First-principles data

- lutetium molybdenum nitride (LuMoN2) (R-3m): DFT-r2SCAN calculated energy gap 0.00 eV
- thallium lead bromide (TlPbBr3) (R-3c): DFT-PBEsol volume per atom 36.4 Å^3/atom
- Ag-Cd compound Ag7Cd (Fm-3m), same cell size and shape as Ag7In: DFT-HSE06 calculated energy gap 0.00 eV
- NbTi2SSe5 (P3m1), +2% biaxial strain in the (0001) plane: DFT-r2SCAN average DOS within approximately ±0.2 eV of the Fermi level 0.445 states/eV per atom
- thallium lanthanum indium chloride (TlLaIn2Cl6) (R3): DFT-HSE06 volume per atom 37.3 Å^3/atom
- Ag2HgSnSe3Te (Cm): DFT-PBEsol volume per atom 28.7 Å^3/atom
- tantalum platinum selenide (TaPt3Se8) (C2/m): DFT-r2SCAN (remark: doubtful: it includes the strain energy of another functional's geometry) formation energy from the elements -0.51 eV per atom
- magnesium metagermanate ilmenite, under uniaxial strain of -1.5% in the [1-100] direction: AM05 calculated smallest direct gap 4.231 eV [lab value: unstrained MgGeO3 (Pbca): optical gap = 5.68 eV (polycrystal, 295 K, diffuse reflectance)]
- Ca-Ni-Zn compound Ca2NiZn2 (Immm): DFT-PBEsol average DOS within approximately ±0.2 eV of the Fermi level 0.667 states/eV per atom
- Y-Zr-Ir-Rh compound Y3ZrIr2Rh2 (P4mm): SCAN (remark: doubtful: it includes the strain energy of another functional's geometry) formation energy from the elements -0.96 eV per atom
- C2H2BClF3N (P-1), under 1.5 GPa pressure: rev-vdW-DF2 (remark: doubtful) me* 6.42 m0
- silver aluminum fluoride (Ag3AlF8) (C222), uniaxial strain ∥ [100]: +2%, transverse dimensions constant: DFT-r2SCAN average nearest-neighbor distance 1.953 Å, shortest F–neighbor distance in the first coordination shell 1.792 Å, distance from fluorine to the furthest atom in its first coordination sphere 2.118 Å